DFT results

r2SCAN+rVV10 run on cubic gallium(III) antimonide finished: density = 5.59 g/cm³, energy above competing phases = -206 meV/atom, cohesive energy = 3.12 eV/atom [experimental value: density 5.619 g/cm³ (single crystal, 293 K), cohesive energy 138.9 kcal/mol (atomization energy per formula unit)]
r²SCAN run on Y3GeN in Cmcm, neutral vacancy on the N sublattice finished: change of the net moment by a vacancy = 0.00 μB
r²SCAN run on Ta6CN2 in P-31m, neutral vacancy on the N sublattice, nitrogen-rich environment finished: formation energy = 3.72 eV
r2SCAN+rVV10 run on RuNbO4(100) surface in Cmmm finished: work function = 4.84 eV
r²SCAN run on Ag5SiO4 in Pnnm finished: volume = 14.2 Å³/atom
r2SCAN, against HSE06's band edges run on Ba2Y2O5 in C2/m, N on O's site finished: defect's donor level, below the conduction-band bottom = 3.09 eV, depth of N's deepest level = 1.83 eV, defect's acceptor level, above the valence-band top = 2.52 eV
HSE run on RaCu2GeS4 in P3121 finished: magnetic moment = 0.00 μB/atom
r²SCAN run on La31V in P4/mmm finished: formation energy = 0.03 eV/atom
r2SCANh run on Ca7MgPd8Te8O48 in P-3 finished: density = 5.39 g/cm³, energy above competing phases = 7 meV/atom
r2SCAN+rVV10 run on BaMg4Si3 in P4/mmm finished: density = 2.92 g/cm³, energy above competing phases = -11 meV/atom, cohesive energy = 3.34 eV/atom, states at Fermi level = 0.11 per eV per atom
r²SCAN run on HfCo3Si2 in Pmmn finished: density = 9.06 g/cm³, energy above competing phases = 35 meV/atom, cohesive energy = 5.55 eV/atom, states at Fermi level = 0.47 per eV per atom
r²SCAN run on Ca2Nd2FeNb3O14 in P2/c, interstitial H atom (remark: 4f moments left out) finished: volume that one added H atom takes up = 6.8 Å³, change of the cell's net moment with one H atom added = 0.04 μB
the study of a defect (r2SCAN+rVV10, against HSE06's band edges) run on Bi2Se3 in C2/m, interstitial Al finished: defect's formation energy in mid-gap, under the growth that favours it = 0.52 eV, interstitial's formation energy in mid-gap, from its element = -1.57 eV
r²SCAN run on La3Ni3Si7 in Amm2 finished: magnetic moment = 0.00 μB/atom
r²SCAN run on HfTaN in P-3m1 finished: density = 14.46 g/cm³, energy above competing phases = 96 meV/atom, cohesive energy = 7.56 eV/atom, states at Fermi level = 0.18 per eV per atom
r²SCAN run on BaHI in P4/nmm, gap: HSE06, wavelength: 589, thickness: 500 finished: computed Kane energy of the transition across the least direct gap = 0.00 eV
r²SCAN run on titanium monoarsenide (TiAs) in Fm-3m finished: volume = 17.4 Å³/atom
the study of a defect (r2SCAN, against HSE06's band edges) run on CsGaH3 in C2/m, Zn incorporated on the Ga sublattice finished: defect's formation energy in mid-gap, under the growth that favours it = 0.85 eV
HSE run on Cd2TeSe in P-4m2 finished: computed band gap = 1.32 eV
r²SCAN run on AlGeO3 in P-31m finished: density = 4.20 g/cm³, energy above competing phases = 18 meV/atom, cohesive energy = 5.64 eV/atom
r²SCAN run on Zr3FeSi3 in C2/m finished: formation energy = -0.85 eV/atom
r²SCAN run on Zr2CoNi(210) surface in Fm-3m finished: surface energy = 2.07 J/m2
GGA-PBEsol run on Ca3Pd2(11-20) surface in R-3 finished: work function = 2.70 eV
r2SCAN+U run on rhodochrosite (MnCO3) in R-3c finished: volume = 10.3 Å³/atom [experimental value: volume 10.28 Å³/atom (diffraction)]
r²SCAN run on Ru4Al3B2 in P4/mmm finished: shear modulus = 123 GPa, Young's modulus = 315 GPa
an estimate of Ce³⁺'s light (PBEsol ΔSCF and a learned potential's force constants) run on LBGO (LaGeBO5) in P31 finished: estimated Stokes shift of Ce³⁺ = 0.65 eV, estimated width of each of Ce³⁺'s two emission bands at 300 K = 324 meV
r²SCAN run on YMg4Pd in Pmma finished: shear modulus = 28 GPa, Young's modulus = 71 GPa
r²SCAN run on Os3Rh in P-6m2 finished: formation energy = 0.01 eV/atom
r2SCAN+rVV10 run on Hg2Tl7 in C2/m finished: magnetic moment = 0.00 μB/atom
RPBE run on PdSbTe in P213, (100) surface finished: work function = 4.48 eV
r²SCAN run on FeGaAl in Pmmm finished: formation energy = -0.17 eV/atom
r2SCAN, against HSE06's band edges run on bismuth orthoniobate (BiNbO4) in Pnna, interstitial Na atom finished: defect's donor level, below the conduction-band bottom = 0.64 eV, defect's acceptor level, above the valence-band top = 3.71 eV, defect's deepest level, from the nearer band edge = 0.64 eV